First-principles data

At the DFT-r2SCAN level, orthorhombic ordered Cs$_2$CaCl$_2$I$_{0.5}$Br$_{1.5}$ in Amm2, #38 (uniaxial [010] strain of -0.5%) shows a mean atomic volume of 38.7 Å^3/atom. At the DFT-HSE06 level, trigonal AlSiO$_3$ in P-31m, #162 ((0001) in-plane biaxial strain of +1%) shows a mean atomic volume of 10.9 Å^3/atom. At the DFT-PBEsol level, orthorhombic Zr$_5$C$_4$O in Immm, #71 shows a mean atomic volume of 12.6 Å^3/atom. At the DFT-PBEsol level, orthorhombic Pd$_3$Co$_2$ in Cmmm, #65 (moments aligned in the same direction) shows a mean atomic volume of 13.1 Å^3/atom. According to WC, tetragonal AgCu$_3$ in P4/nmm, #129 has a mean atomic volume of 12.9 Å^3/atom. According to DFT-PBEsol, tetragonal CoPt$_2$Ni$_9$ in P4/mmm, #123 (uniaxial [100] strain of +1.6%) has a mean atomic volume of 11.3 Å^3/atom. At the MACE-MPA-0 (machine-learned potential) level, orthorhombic ordered SnPbSe$_{0.5}$Te$_{1.5}$ in Cmmm, #65 (under 3 GPa pressure) shows a mean atomic volume of 30.8 Å^3/atom. According to DFT-PBEsol, monoclinic ScMnF$_5$ in C2/c, #15 has a mean atomic volume of 14.1 Å^3/atom. At the HSE06+D3(BJ) level, monoclinic Hf$_2$NbTe$_6$ in C2/m, #12 shows a mean atomic volume of 27.2 Å^3/atom. According to PET-OMat-S (machine-learned potential), Al3S4 in C2/m has a mean atomic volume of 17.8 Å^3/atom. At the DFT-r2SCAN level, monoclinic CrRu$_2$Ir$_6$ in C2/m, #12 shows a mean atomic volume of 13.8 Å^3/atom. According to HSE06+D3, tetragonal GeS$_2$ (germanium disulfide) in P4$_2$/nmc, #137 (uniaxial [001] strain of +1%) has a mean atomic volume of 23.2 Å^3/atom. Experimentally, unstrained GeS2 (I-42d) has a volume of 22.88 Å³/atom (diffraction). According to DFT-PBEsol, monoclinic ordered Al$_{0.25}$In$_{0.125}$Ga$_{0.625}$As$_{0.875}$Sb$_{0.125}$ in Pm, #6 has a mean atomic volume of 24.3 Å^3/atom. According to rev-vdW-DF2, monoclinic BaVI$_4$ in P2/m, #10 has a mean atomic volume of 39.9 Å^3/atom. According to DFT-PBEsol, tetragonal ordered Ge$_{0.5}$Si$_{0.5}$O$_2$ in I4$_1$md, #109 ((001) in-plane biaxial strain of -3%) has a mean atomic volume of 8.3 Å^3/atom. At the DFT-PBEsol level, monoclinic Gd$_2$Mn$_2$O$_7$ in C2/m, #12 (uniaxial [100] strain of -2.4%) shows a mean atomic volume of 14.4 Å^3/atom. According to MS-PBEl, PbSnZnSe3 in I4mm has a mean atomic volume of 26.3 Å^3/atom. According to r2SCAN+D3(BJ), 1T-hafnium diselenide (uniaxial [1-100] strain of +4.5%) has a mean atomic volume of 25.8 Å^3/atom. At the DFT (LDA) level, rhombohedral BaAgCl$_6$ in R-3m, #166 shows a mean atomic volume of 23.8 Å^3/atom. At the DFT-HSE06 level, hexagonal chromium disilicide ((0001) in-plane biaxial strain of +1.5%) shows a mean atomic volume of 11.7 Å^3/atom. As measured, unstrained CrSi2 (P6422) has a volume of 12.02 Å³/atom (diffraction). According to r2SCAN+rVV10, monoclinic HfWSe$_4$ in P2/m, #10 ((001) in-plane biaxial strain of +0.75%) has a mean atomic volume of 22.7 Å^3/atom. At the MACE-MPA-0 (machine-learned potential) level, Y2TiHf3Ir6 in Immm shows a mean atomic volume of 18.0 Å^3/atom. According to r2SCAN+D3(BJ), orthorhombic CN$_2$OSe$_2$ in P2$_1$2$_1$2$_1$, #19 (under 2 GPa pressure) has a mean atomic volume of 16.2 Å^3/atom. At the DFT-HSE06 level, orthorhombic W$_2$Mo$_5$Co in Pmmm, #47 shows a mean atomic volume of 15.1 Å^3/atom. At the DFT-r2SCAN level, orthorhombic MnFeGe in Pmmn, #59 shows a mean atomic volume of 13.4 Å^3/atom. At the DFT-PBEsol level, cubic MoMn$_3$Te$_4$ in P-43m, #215 (remark: doubtful) shows a mean atomic volume of 24.9 Å^3/atom. At the DFT-r2SCAN level, K5CoSeO2 in #123 shows a mean atomic volume of 27.2 Å^3/atom. According to DFT-PBEsol, pyrite-type zinc peroxide (uniaxial [111] strain of +3%) has a mean atomic volume of 9.8 Å^3/atom. At the HSE06+D3(BJ) level, C10H10I4N2Pt in C2/m shows a mean atomic volume of 14.0 Å^3/atom. At the HSE12s level, tetragonal MgSc$_2$Ru in P4/mmm, #123 shows a mean atomic volume of 20.2 Å^3/atom. According to r2SCAN+D3(BJ), triclinic C$_8$H$_8$OS$_2$ in P-1, #2 has a mean atomic volume of 10.2 Å^3/atom. When it is measured, the volume is 10.56 Å³/atom (123 K, diffraction). At the r2SCAN+D3(BJ) level, beta-oxygen ((0001) in-plane biaxial strain of -1%) (remark: doubtful: two programs disagree under rVV10) shows a mean atomic volume of 17.9 Å^3/atom.